Calculated properties

A (0001)-oriented surface of LiNbTe2 (P6_3/mmc) was studied in r2SCAN (remark: may be polar), where its surface energy equals 0.8 J/m².
Experimentally, La3Se4 (I-43d) has a volume of 26.56 Å³/atom (diffraction). Within r2SCAN, La3Se4 (I-43d) is found to have an atomic volume of 27 Å^3/atom.
Within r2SCAN, La3Rh6Sb5 (Pmmn) is found to have a ΔE_f of -0.9 eV per atom.
AgScTe2 (P3m1) was studied in HSE06, where its atomic volume equals 29 Å^3/atom.